Simulation summary

* L10 CoPt (space group P4/mmm, no. 123), Au_Co center, 1 in 16: MACE-MPA-0 (machine-learned potential) substitutional energy 0.7 eV
* orthorhombic Ti₃GeC (space group Cmcm, no. 63): r2SCAN cell volume per atom 14 Å^3/atom
* orthorhombic GdRu₂B₂ (space group Fddd, no. 70): PET-OMat-S (machine-learned potential) cell volume per atom 15 Å^3/atom
* triclinic iridium ditelluride (space group P-1, no. 2): PET-OMat-S (machine-learned potential) cell volume per atom 25 Å^3/atom; vs experiment: IrTe2 (C2): volume 23.77 Å³/atom (100 K, diffraction)